DFT results

Q: What does DFT-LDA give for orthorhombic VCr2C2 (No. 63) (compare: mixture)?
A: The theoretical LDA band gap is 0.00 eV.

Task: estimate the DFT (r2SCAN) result for Fe4Ta2O9 (C2).
Answer: density ρ 7.30 g/cc, energy above the convex hull of competing phases 86 meV atom⁻¹ and E_coh per atom 6.14 eV atom⁻¹

Task: estimate the HSEsol result for Cs2GaH3 (Cmcm).
Answer: ΔH_f -0.25 eV atom⁻¹

Task: estimate the r²SCAN+U result for NaTi2VO6 (C2/m) (element: Na).
Answer: theoretical energy gap E_g of the framework with all Na atoms removed 1.25 eV

Q: What does hybrid DFT (HSE06) give for tetragonal BaY2PtO5 (No. 127)?
A: The theoretical E_gap is 4.06 eV.

Task: estimate the r²SCAN+rVV10 result for orthorhombic osmium trioxide difluoride (No. 46).
Answer: ΔH_f -1.33 eV atom⁻¹

Task: estimate the PBE+U result for Co2Mn3F10 (C2/m).
Answer: ΔH_f -2.74 eV atom⁻¹

Q: What does r²SCAN+rVV10 give for hexagonal strontium mononitride (No. 189) (no spin)?
A: The density ρ is 4.90 g/cc and the E_coh per atom is 3.91 eV atom⁻¹.

Task: estimate the DFT (r2SCAN) result for cubic CaMgPt2 (No. 225).
Answer: ΔH_f -0.79 eV atom⁻¹

Q: What does r²SCAN+rVV10 give for Rb2PdPb5 (Cmcm)?
A: The mean atomic volume is 39.5 Å³ per atom.

Task: estimate the DFT (r2SCAN) result for CsPt3Pb (P-3m1) (no spin).
Answer: mean atomic volume 35.4 Å³ per atom

Task: estimate the DFT (PBEsol) result for rhombohedral Tl2BaHgF6 (No. 146).
Answer: ΔH_f -2.20 eV atom⁻¹

Task: estimate the r²SCAN+rVV10 result for Na3As (P63/mmc).
Answer: net magnetization 0.00 μB per atom

Q: What does DFT (r2SCAN) give for tetragonal TlBi2O4Br (No. 123)?
A: The ΔH_f is -1.14 eV atom⁻¹.

Q: What does r²SCAN+rVV10 give for BeIn2At4 (Fd-3m)?
A: The mean atomic volume is 40.5 Å³ per atom.

Task: estimate the DFT (PBE) result for α-sodium tetrathioantimonate.
Answer: mean atomic volume 24.1 Å³ per atom
Experiment gives Na3SbS4 (P-421c) a volume of 23.39 Å³/atom (diffraction).

Q: What does DFT (r2SCAN) give for cubic TlNpO3 (No. 221)?
A: The ΔH_f is -2.54 eV atom⁻¹.

Q: What does DFT (r2SCAN) give for orthorhombic EuNiAl4 (No. 63)?
A: The mean atomic volume is 17.7 Å³ per atom.

Task: estimate the r²SCAN+rVV10 result for rhombohedral ordered TlBr0.5Cl0.5 (No. 166).
Answer: density ρ 6.40 g/cc, energy above the convex hull of competing phases 36 meV atom⁻¹ and E_coh per atom 2.92 eV atom⁻¹

Task: estimate the DFT (PBE) result for UMo3C4 (Pm-3n).
Answer: ΔH_f 0.42 eV atom⁻¹

Task: estimate the DFT (r2SCAN) result for tetragonal MgGa2GeN4 (No. 121).
Answer: theoretical E_gap 2.62 eV

Task: estimate the DFT (r2SCAN) result for A-site-ordered perovskite LaCu3V4O12.
Answer: net magnetization 0.10 μB per atom

Task: estimate the r²SCAN+U result for triclinic Li3Cr2O5 (No. 1) (remark: the magnetic order is undecided).
Answer: net magnetization 0.00 μB per atom

Task: estimate the r²SCANh result for monoclinic ordered Na2.5Li1.5TiS4 (No. 15).
Answer: net magnetization 0.00 μB per atom

Q: What does DD-r²SCANH with spin-orbit coupling give for hexagonal YZn3N3 (No. 194)?
A: The theoretical E_gap is 1.80 eV.

Q: What does DFT (r2SCAN) give for trigonal Na2BeH4 (No. 164)?
A: The theoretical E_gap is 5.00 eV.

Task: estimate the optB86b-vdW result for rhombohedral Na4AgBr5 (No. 166).
Answer: ΔH_f -1.36 eV atom⁻¹

Task: estimate the DFT (r2SCAN) result for orthorhombic lead(II) metasilicate (No. 33).
Answer: ΔH_f -2.35 eV atom⁻¹
When PbSiO3 (alamosite, P2/c) is measured, the formation enthalpy is -273.83 kcal/mol, or -2.3749 eV/atom.

Q: What does hybrid DFT (HSE06) give for monoclinic NaAg(OH)2 (No. 12)?
A: The theoretical lowest direct bandgap is 4.18 eV and the density ρ is 4.00 g/cc.

Q: What does DFT (r2SCAN) give for Li3MoBr6 (P-62m)?
A: The mean atomic volume is 24.3 Å³ per atom.

Task: estimate the DFT (r2SCAN) result for KNa2TlBr4 (Imma).
Answer: mean atomic volume 32.2 Å³ per atom

Q: What does DFT (r2SCAN) give for La2Ir2In (P4/mbm)?
A: The net magnetization is 0.00 μB per atom.